Computed values

- CsAgC2 in C2/m: r2SCAN meta-GGA atomic volume 30.4 Å³ per atom
- Na2AgF3 in Immm: PET-MAD-S 1.6 (machine-learned potential) atomic volume 13.2 Å³ per atom
- Si2CGe in P-4m2, external pressure of 10 GPa: DFT (PBEsol) atomic volume 13.9 Å³ per atom
- zinc-blende AlAs in F-43m: CHGNet 0.3.0 (machine-learned potential) atomic volume 23.6 Å³ per atom; vs lab value: volume = 22.67 Å³/atom (diffraction)